Simulation summary

rev-vdW-DF2 run on titanium manganese sulfide (TiMn2S6) [C2/m, No. 12] finished: lattice parameter a = 14.75 Å, lattice parameter b = 3.306 Å, lattice parameter c = 7.027 Å, mass per unit volume = 3.569 g/cm3, mean nearest-neighbour distance = 2.332 Å, angle β between the conventional lattice vectors a and c = 108.1 degrees
r2SCAN-L run on magnesium mercury beryllium telluride (MgHg2Be2Te5) [R3m, No. 160], under an applied pressure of 3 GPa finished: computed Eg = 0.98 eV
HSE06 run on PbSi2C2 [R3m, No. 160] finished: computed Eg = 0.00 eV
PET-OMat-S+D3(BJ) (machine-learned potential) run on B2Al3AsSb4 [Cm, No. 8] finished: ΔEf = 0.20 eV atom⁻¹
HSE06 run on lithium calcium aluminum selenide (LiCa2AlSe4) [I-4, No. 82] finished: computed Eg = 3.82 eV
r²SCAN run on rubidium calcium manganese telluride (Rb2CaMn2Te4) [C2/m, No. 12], at the lattice parameters of Cs2CaMn2Te4 finished: net spin moment = 0.00 μB/atom
SOGGA11 run on Ba2MgBi2 [Cmc21] finished: computed Eg = 0.77 eV
HSE06 run on UHg2 [P6/mmm] (remark: doubtful; without LO-TO splitting) finished: highest-frequency Γ mode without LO–TO splitting = 110 cm⁻¹
PBEsol run on W2RuPt intermetallic [Pmmm, No. 47] finished: N(E) within ~0.2 eV of EF = 0.578 states/eV per atom, average electron speed at the Fermi level = 5.108 10⁵ m/s, shear modulus (VRH average) = 163.7 GPa, Young's modulus E in the Hill approximation = 420.6 GPa, Hill-averaged Poisson ratio = 0.285, polycrystalline P-wave velocity = 5.407 km s⁻¹
PBEsol run on rocksalt YS [Fm-3m, No. 225] finished: N(E) within ~0.2 eV of EF = 0.433 states/eV per atom, average electron speed at the Fermi level = 9.160 10⁵ m/s
PBEsol run on strontium gold aluminum germanide (SrAuAl2Ge) [I4mm, No. 107], under an applied pressure of 1.5 GPa finished: N(E) within ~0.2 eV of EF = 0.247 states/eV per atom
r²SCAN run on iron gallium oxide (FeGaO3) [P63/mmc, No. 194], magnetic configuration: parallel finished: net spin moment = 1.00 μB/atom [experiment: FeGaO3 (orthorhombic Pc2_1n, Pna21): saturation moment per atom = 0.09 μB (ceramic, 5 K, vibrating sample magnetometry)]
LDA run on VCrPt6 intermetallic [P4/mmm, No. 123], under biaxial strain of -0.75% in the (001) plane finished: N(E) within ~0.2 eV of EF = 0.985 states/eV per atom, spin polarisation near the Fermi level = 56.89 %, largest local spin magnetic moment μ_spin = 2.880 μ_B
r²SCAN run on Ba2TiOS3 [Immm], on the lattice of Ba2HfOS3 finished: bulk modulus B0 = 50 GPa
r²SCAN run on titanium niobium germanide (TiNb2Ge) [Cmcm, No. 63] finished: ΔEf = -0.30 eV atom⁻¹
HSE06 run on magnesium lead sulfide (MgPbS2) [Pmc21, No. 26], at the lattice parameters of MgHgS2 finished: mean nearest-neighbour distance = 2.503 Å, average Pb-site bond length (4 nearest neighbors) = 2.868 Å
PET-OMat-S (machine-learned potential) run on nickel aluminum silicide (Ni12AlSi3) [P4/mmm, No. 123] finished: atomic volume = 10.8 Å^3/atom
EV93 run on CdAgPS4 [I-4, No. 82] finished: conduction-band effective mass = 0.35 m₀
PBEsol run on yttrium scandium thallium selenide (YScTl2Se4) [P2/m, No. 10] finished: ΔEf = -1.30 eV atom⁻¹
LDA run on trigonal Se [P3121, No. 152] (remark: doubtful: it relaxed to a cell whose proportions differ from the given one's by over 8%) finished: orientationally averaged effective hole mass (harmonic average) = 0.130 m₀ [experiment: hole mass = 1.4 m_e (trigonal, density-of-states)]
MS-B86bl run on Pb2Cu4SeSTe4 [Cm, No. 8] finished: computed Eg = 0.00 eV
SevenNet-0 (machine-learned potential) run on cadmium scandium bismuth oxide (Cd2ScBiO6) [R3, No. 146] finished: ΔEf = -1.63 eV atom⁻¹
r²SCAN run on titanium tantalum nitride (Ti3Ta2N4) [C2/m, No. 12], under an applied pressure of 4 GPa finished: lattice parameter a = 9.908 Å, lattice parameter b = 2.989 Å, lattice parameter c = 7.451 Å, mass per unit volume = 9.721 g/cm3, mean nearest-neighbour distance = 2.108 Å, average Ta-site bond length (4 nearest neighbors) = 2.166 Å
HSE06 run on Ta4Ir3 intermetallic [P6/mmm, No. 191] finished: computed Eg = 0.00 eV
PBEsol run on Ti2MnFe [Pm-3m] finished: Ku = 0.000 MJ/m³, orbital part of the moment on the most strongly magnetic element = 0.012 μ_B, energy relative to the Fm-3m ordering = -2.367 meV/atom, Hill-averaged Poisson ratio = 0.307, polycrystalline P-wave velocity = 6.799 km s⁻¹, shear sound speed (polycrystalline) = 3.585 km s⁻¹
HSE06+D3(BJ) run on C6H4ClNO [P21], +1% biaxial strain in the (100) plane finished: computed minimum vertical band gap = 2.210 eV
SevenNet-0 (machine-learned potential) run on In5BN5As [Cm, No. 8] (remark: doubtful: the cells may differ in a second way, such as a distortion that only some of them made, so their differences needn't come from the stated change) finished: ΔEf = 0.01 eV atom⁻¹
PET-OMat-S (machine-learned potential) run on LuPt2Al2 intermetallic [P4/nmm, No. 129], -2% uniaxial strain parallel to [110] finished: E(ε) − E(0) = 3.406 meV/atom, uniaxial stress (tension positive) = -3.081 GPa
r²SCAN run on VCuZn2 intermetallic [P4/mmm, No. 123] (remark: not the ground state; doubtful) finished: ΔEf = -0.01 eV atom⁻¹
EAM (force field) run on ZrPt7 intermetallic [Fm-3m, No. 225], -1.5% uniaxial strain parallel to [111] finished: atomic volume = 16.1 Å^3/atom
PBEsol run on W5Al2C3 [R-3m] finished: ΔEf = 0.05 eV atom⁻¹
SevenNet-0 (machine-learned potential) run on CaB4O7 [Cmcm, No. 63] finished: atomic volume = 8.5 Å^3/atom